Computed values

r²SCAN+U gives WAl₂MnO₈ [Cmmm] an average volume per atom of 9.6 Å³/atom.
DFT-r2SCAN predicts that GaCo₃Zr₂ [P6₃/mmc] has an average volume per atom of 14.7 Å³/atom.
r²SCAN+U+rVV10 gives WK₂Cl₆ [C2/m] an average volume per atom of 26.1 Å³/atom.
DFT-r2SCAN predicts that Co₆FeTi₅ [Immm] has an average volume per atom of 13.0 Å³/atom.
DFT-r2SCAN gives Sn₅InCo₃ [C2/m] an average volume per atom of 21.6 Å³/atom.
DFT-r2SCAN gives In₁₇Ba₂ [R3̄m] an average volume per atom of 28.6 Å³/atom.
DFT-r2SCAN gives Ga₁₂FeDy₄ [Im3̄m] an average volume per atom of 18.2 Å³/atom. Experimentally, it has a volume of 18.29 Å³/atom (298 K, diffraction).
r²SCAN+rVV10 predicts that Ti₂NpNa₃Te₆ [C2/m] has an average volume per atom of 28.7 Å³/atom.
DFT-r2SCAN predicts that InRh₄Hf₃ [R3̄m] has an average volume per atom of 17.1 Å³/atom.
DFT-r2SCAN gives Rb3MoH7 [Fmm2] an average volume per atom of 16.8 Å³/atom.
DFT-r2SCAN predicts that InAgPdLa [R3m] has an average volume per atom of 23.5 Å³/atom.
DFT-r2SCAN gives GaTiIr₂ [I4/mmm] an average volume per atom of 14.3 Å³/atom.
DFT-r2SCAN gives La2Rh2Ag [Immm] an average volume per atom of 22.4 Å³/atom.
r²SCAN+rVV10 gives Zn₃K₂Cl₈ [C2/m] an average volume per atom of 26.9 Å³/atom.
DFT-r2SCAN predicts that Zn₅Pt₆Co [Immm] has an average volume per atom of 14.1 Å³/atom.
DFT-r2SCAN gives Ca2PdCuAl4 [Amm2] an average volume per atom of 19.5 Å³/atom.